1. tin selenide Sn3Se4 [C2/m, monoclinic], (001) surface, film thickness 18.6 Å: HISS near-Fermi-level density of states (DOS, window half-width ≈ 0.2 eV) 0.286 states/eV per atom
2. LiEuO2 [Pnma], (100) surface, 16.9 Å film: HSE valence band maximum below the vacuum level 6.19 eV
3. Rb2AgCl7 [C2/m], (010) surface, 6.9 Å film: GGA-PBEsol valence band maximum below the vacuum level 6.89 eV
4. iron silicide FeSi2 [P4/mmm, tetragonal], cobalt-for-silicon substitution (Co_{Si}), 1 out of 16: r²SCAN a 2.671 angstrom, lattice parameter c 5.146 angstrom, average distance from the impurity site to the 5 nearest atoms 2.444 angstrom, change in average atomic volume 0.083 %
5. hafnium zirconium titanium sulfide HfZrTi2S8 [C2/m, monoclinic]: HSE06+D3 calculated minimum direct energy gap 1.152 eV
6. cesium thallium telluride CsTlTe [P3m1, trigonal], (11-20) surface, film thickness 7.5 Å: LDA (remark: doubtful: it includes the strain energy of another functional's geometry) surface energy σ 0.25 J m-2
7. silver copper iodide AgCu2I4 [I-4, tetragonal], neutral antisite silver on the copper sublattice (Ag_{Cu}) (site 1 of 2), 35-atom supercell, referenced to the pure elements: vdW-DF2 (remark: doubtful: it includes the strain energy of another functional's geometry) E_form 0.29 eV
8. In3AlP4 [R-3m], neutral H interstitial, 32-atom cell, from the pure elements: LDA (remark: doubtful: it includes the strain energy of another functional's geometry) E_form -0.07 eV
9. Ga5AlAs5Sb [Cm, monoclinic], sulfur-for-antimony substitution (S_{Sb}), 1 out of 4: r²SCAN a 7.014 angstrom, cell length b 12.17 angstrom, lattice parameter c 7.037 angstrom, average distance from the impurity site to the 4 nearest atoms 2.495 angstrom, change in average atomic volume -0.524 %
10. Rb4SSe [R-3m, rhombohedral], (11-20) surface, film thickness 5.5 Å: PBEsol+D3(BJ) (remark: doubtful: it includes the strain energy of another functional's geometry) surface energy σ 0.33 J m-2
11. Pd2AgCu3 intermetallic, (101)-oriented slab, slab thickness ca. 8 Å, Miller indices {310} in the underlying cubic lattice, Ni substitution at the outermost Cu positions: r²SCAN near-Fermi-level density of states (DOS, window half-width ≈ 0.2 eV) 0.374 states/eV per atom, spin polarization near EF -24.99 %, largest local spin magnetic moment μ_spin 1.086 μB
12. hafnium zirconium niobium nitride HfZr2NbN4 [R3m, rhombohedral], (11-20) surface, film thickness 6.4 Å: TM near-Fermi-level density of states (DOS, window half-width ≈ 0.2 eV) 0.523 states/eV per atom
13. calcium magnesium nitride CaMg2N2 [P-3m1, trigonal]: HSE calculated largest energy gap near the Fermi level 3.269 eV, calculated gap between the highest occupied and lowest unoccupied levels 3.269 eV; vs measured: band gap = 3.25 eV (powder, optical reflectance)
14. yttrium indium selenide YInSe3 [R3c, rhombohedral], neutral yttrium monovacancy (V_{Y}), 30-atom supercell, referenced to the pure elements: optB86b-vdW (remark: doubtful: it includes the strain energy of another functional's geometry) E_form 6.44 eV
15. HfPdCu intermetallic [P4/nmm, tetragonal], neutral hydrogen at an interstitial site (H_{i}), calculated in a cell of 24 atoms: BEEF-vdW near-Fermi-level density of states (DOS, window half-width ≈ 0.4 eV) 0.325 states/eV per atom
16. SrRh2Zn2 intermetallic [Fmmm, orthorhombic], cadmium-for-zinc substitution (Cd_{Zn}) (5-fold site), 1 out of 12: r²SCAN ΔE_sub 0.64 eV
17. K2ScSbTe4 [P2/m, monoclinic], neutral antimony monovacancy (V_{Sb}), 32-atom supercell, referenced to the pure elements: GGA-PBEsol E_form 2.77 eV
18. Ga2SbS4 [I4/m, tetragonal], (100) surface, film thickness 3.6 Å: AM05 (remark: doubtful: it includes the strain energy of another functional's geometry) surface energy σ 0.37 J m-2
19. Ta4MoW3N4 [I4mm]: WC calculated energy band gap 0.00 eV
20. hexagonal Laves phase Be2W, zirconium-for-tungsten substitution (Zr_{W}), 1 out of 12: HSE near-Fermi-level density of states (DOS, window half-width ≈ 0.4 eV) 0.223 states/eV per atom
21. titanium cobalt phosphide TiCoP [Pnma, orthorhombic], (001) surface, film thickness 13.5 Å: r2SCAN+rVV10 calculated energy band gap 0.00 eV
22. In3AlO6 [P-6m2]: SevenNet-0 (machine-learned potential) lowest optical phonon frequency at Γ (imaginary shown as negative) 70.33 1/cm
23. CoPd intermetallic [P-6m2, hexagonal]: WC near-Fermi-level density of states (DOS, window half-width ≈ 0.4 eV) 1.098 states/eV per atom, spin polarization near EF -59.73 %, largest local spin magnetic moment μ_spin 2.018 μB; vs measured: CoPd (alloy, Fm-3m): ordered moment = 2 μB (for Co, neutron diffuse scattering)
24. Cd2Zn2Se3Te [R3m, rhombohedral], (11-20) surface, film thickness 10.5 Å: HISS+SOC calculated energy band gap 2.26 eV